Simulation summary

GGA-PBE gives Sn$_{2}$CdMgS$_{4}$ in Amm2, #38 a volume of 29.3 Å³/atom.

GGA-PBE predicts that ordered Ga$_{0.5}$Al$_{0.5}$Bi in P3m1, #156 (-3% axial strain in the [0001] direction) has a volume of 32.7 Å³/atom.

optB88-vdW gives Ti$_{2}$ZrN$_{3}$ in Immm, #71 (-3% axial strain in the [010] direction) a volume of 10.4 Å³/atom.

GGA-PBEsol predicts that θ-Al$_{2}$O$_{3}$ (-1.2% axial strain in the [001] direction) has a volume of 9.4 Å³/atom. In experiments on unstrained Al2O3 (C2/m), the volume is 9.37 Å³/atom (diffraction).